Task: estimate the r²SCAN result for cubic Laves phase SrPd₂ [Fd-3m].
Answer: ρ(300 K) 19.0 μΩ·cm

Task: estimate the r²SCAN result for RuIr3 [Pm-3m].
Answer: ρ(300 K) 5.6 μΩ·cm

Task: estimate the r²SCAN result for Ca₂Pt₃Ag [R-3m] (in the unit cell of Ca₂Pt₃Cu).
Answer: ρ(300 K) 20.5 μΩ·cm

Task: estimate the r²SCAN result for Sr₂AuAg [P4/mmm].
Answer: ρ(300 K) 15.2 μΩ·cm

Task: estimate the r²SCAN result for Mg₂AuAg [P4/mmm].
Answer: ρ(300 K) 5.0 μΩ·cm

Task: estimate the r²SCAN result for Ta [Im-3m] (+1% uniaxial strain along [001]).
Answer: ρ(300 K) 14.4 μΩ·cm
Measurements on unstrained Ta (Im-3m) find a resistivity of 12.3 μΩ cm (293 K).

Task: estimate the PBEsol result for cubic ReO3 [Pm-3m].
Answer: ρ(300 K) 5.1 μΩ·cm
Experimentally, ReO3 (Pm-3m) has a resistivity of 9.2 μΩ cm (295 K).

Task: estimate the r²SCAN result for Sc3SnC [Pm-3m].
Answer: ρ(300 K) 25.5 μΩ·cm

Task: estimate the r²SCAN result for Sr₂CdSi [Amm2] (remark: doubtful).
Answer: ρ(300 K) 98.8 μΩ·cm

Q: What does PBEsol give for Ba2NiGe [R3m]?
A: The ρ(300 K) is 64.8 μΩ·cm.

Q: What does r²SCAN give for VMo3N4 [P-6m2] (+3.6% shear strain between [0001] and [1-100]) (remark: doubtful)?
A: The ρ(300 K) is 30.7 μΩ·cm.

Q: What does PBEsol give for Y₂PtTe [R3m] (remark: doubtful)?
A: The ρ(300 K) is 92.4 μΩ·cm.

Q: What does PBEsol give for Nb2Ru [I4/mmm]?
A: The ρ(300 K) is 36.4 μΩ·cm.

Task: estimate the r²SCAN result for CuTaAl6 [P4/mmm].
Answer: ρ(300 K) 25.2 μΩ·cm

Task: estimate the PBEsol result for IrRu₂ [I4/mmm].
Answer: ρ(300 K) 8.0 μΩ·cm

Task: estimate the PBEsol result for Ca₂CuAl₃ [R-3m].
Answer: ρ(300 K) 15.9 μΩ·cm